[r2SCAN] ScNiAl2 in Cmcm: dω/dP of the highest-frequency phonon = 4.5 cm-1/GPa, γ_i of the highest-frequency mode = 1.35, smallest Gruneisen parameter of phonon modes at 50 cm-1 and above = 1.05, modulus of volume elasticity = 113 GPa
[r2SCAN] WC-type ZrTe: dω/dP of the highest-frequency phonon = 2.8 cm-1/GPa, γ_i of the highest-frequency mode = 1.34, smallest Gruneisen parameter of phonon modes at 50 cm-1 and above = 1.34, modulus of volume elasticity = 97 GPa
[r²SCAN+rVV10] Sn2SrAs2 in R-3m: dω/dP of the highest-frequency phonon = 2.8 cm-1/GPa, γ_i of the highest-frequency mode = 0.67, smallest Gruneisen parameter of phonon modes at 50 cm-1 and above = 0.67, modulus of volume elasticity = 47 GPa
[r2SCAN] PtLi2O3 in C2/m: dω/dP of the highest-frequency phonon = 3.7 cm-1/GPa, γ_i of the highest-frequency mode = 0.70, smallest Gruneisen parameter of phonon modes at 50 cm-1 and above = 0.31, modulus of volume elasticity = 115 GPa
[r2SCAN] post-perovskite IrCaO3: dω/dP of the highest-frequency phonon = 6.3 cm-1/GPa, γ_i of the highest-frequency mode = 1.73, smallest Gruneisen parameter of phonon modes at 50 cm-1 and above = 0.69, modulus of volume elasticity = 177 GPa; vs experiment: bulk modulus = 180.2 GPa (powder, in situ x-ray diffraction under pressure)
[r2SCAN] WTa in Imma: dω/dP of the highest-frequency phonon = 1.8 cm-1/GPa, γ_i of the highest-frequency mode = 2.22, smallest Gruneisen parameter of phonon modes at 50 cm-1 and above = 1.2, modulus of volume elasticity = 255 GPa
[r²SCAN+rVV10] MoMgTeO6 in P2_12_12: dω/dP of the highest-frequency phonon = -1.6 cm-1/GPa, γ_i of the highest-frequency mode = -0.10, smallest Gruneisen parameter of phonon modes at 50 cm-1 and above = -0.14, modulus of volume elasticity = 61 GPa
[r2SCAN] wurtz-stannite CdLi2SiS4: dω/dP of the highest-frequency phonon = 7.1 cm-1/GPa, γ_i of the highest-frequency mode = 0.57, smallest Gruneisen parameter of phonon modes at 50 cm-1 and above = -1.1, modulus of volume elasticity = 44 GPa
[r2SCAN] In5CoDy in P4/mmm: dω/dP of the highest-frequency phonon = 5.6 cm-1/GPa, γ_i of the highest-frequency mode = 2.19, smallest Gruneisen parameter of phonon modes at 50 cm-1 and above = 1.2, modulus of volume elasticity = 78 GPa
[r2SCAN] D022 Pd3Ta in I4/mmm: dω/dP of the highest-frequency phonon = 2.0 cm-1/GPa, γ_i of the highest-frequency mode = 2.12, smallest Gruneisen parameter of phonon modes at 50 cm-1 and above = 2.12, modulus of volume elasticity = 230 GPa
[r2SCAN] zircon-type VBiO4: dω/dP of the highest-frequency phonon = 5.5 cm-1/GPa, γ_i of the highest-frequency mode = 0.76, smallest Gruneisen parameter of phonon modes at 50 cm-1 and above = -13.3, modulus of volume elasticity = 121 GPa; vs experiment: VBiO4 (C2/c): bulk modulus = 150 GPa
[r2SCAN] BiB2O4F in P3_2: dω/dP of the highest-frequency phonon = 7.9 cm-1/GPa, γ_i of the highest-frequency mode = 0.66, smallest Gruneisen parameter of phonon modes at 50 cm-1 and above = -0.5, modulus of volume elasticity = 95 GPa
[r2SCAN] Pd2ZrSn in Fm-3m: dω/dP of the highest-frequency phonon = 2.3 cm-1/GPa, γ_i of the highest-frequency mode = 2.20, smallest Gruneisen parameter of phonon modes at 50 cm-1 and above = 2.2, modulus of volume elasticity = 156 GPa
[r2SCAN] Y2Cu2In in P4/mbm: dω/dP of the highest-frequency phonon = 4.0 cm-1/GPa, γ_i of the highest-frequency mode = 1.58, smallest Gruneisen parameter of phonon modes at 50 cm-1 and above = 0.8, modulus of volume elasticity = 77 GPa
[r2SCAN] Be2Ru in P6_3/mmc: dω/dP of the highest-frequency phonon = 5.0 cm-1/GPa, γ_i of the highest-frequency mode = 1.29, modulus of volume elasticity = 208 GPa
[r2SCAN] TbSF in P4/nmm: dω/dP of the highest-frequency phonon = 4.3 cm-1/GPa, γ_i of the highest-frequency mode = 1.36, smallest Gruneisen parameter of phonon modes at 50 cm-1 and above = 1.36, modulus of volume elasticity = 117 GPa
[r2SCAN] Sc5GeTe4 in I4/m: dω/dP of the highest-frequency phonon = 3.5 cm-1/GPa, γ_i of the highest-frequency mode = 0.88, smallest Gruneisen parameter of phonon modes at 50 cm-1 and above = -0.4, modulus of volume elasticity = 65 GPa
[r2SCAN] Mn5Ge3 in P6_3/mcm: dω/dP of the highest-frequency phonon = 4.9 cm-1/GPa, γ_i of the highest-frequency mode = 1.48, modulus of volume elasticity = 104 GPa
[r2SCAN] IrZr2 in I4/mcm: dω/dP of the highest-frequency phonon = 3.0 cm-1/GPa, γ_i of the highest-frequency mode = 2.02, modulus of volume elasticity = 138 GPa
[r2SCAN] antiperovskite InCo3N: dω/dP of the highest-frequency phonon = 5.6 cm-1/GPa, γ_i of the highest-frequency mode = 2.15, smallest Gruneisen parameter of phonon modes at 50 cm-1 and above = 1.4, modulus of volume elasticity = 211 GPa
[r2SCAN] Cr2Y2C3 in C2/m: dω/dP of the highest-frequency phonon = 8.2 cm-1/GPa, γ_i of the highest-frequency mode = 1.94, smallest Gruneisen parameter of phonon modes at 50 cm-1 and above = 0.58, modulus of volume elasticity = 154 GPa
[r2SCAN] Zr2Al3C4 in P63/mmc: dω/dP of the highest-frequency phonon = 4.7 cm-1/GPa, γ_i of the highest-frequency mode = 1.18, smallest Gruneisen parameter of phonon modes at 50 cm-1 and above = 1.09, modulus of volume elasticity = 200 GPa; vs experiment: Zr2Al3C4 (P63mc): bulk modulus = 195 GPa (ceramic)
[r2SCAN] GaBa2F8 in P-1: dω/dP of the highest-frequency phonon = 4.9 cm-1/GPa, γ_i of the highest-frequency mode = 0.49, smallest Gruneisen parameter of phonon modes at 50 cm-1 and above = 0.35, modulus of volume elasticity = 53 GPa
[r2SCAN] PrAl3B4O12 in C2/c: dω/dP of the highest-frequency phonon = 5.2 cm-1/GPa, γ_i of the highest-frequency mode = 0.69, smallest Gruneisen parameter of phonon modes at 50 cm-1 and above = -6.3, modulus of volume elasticity = 187 GPa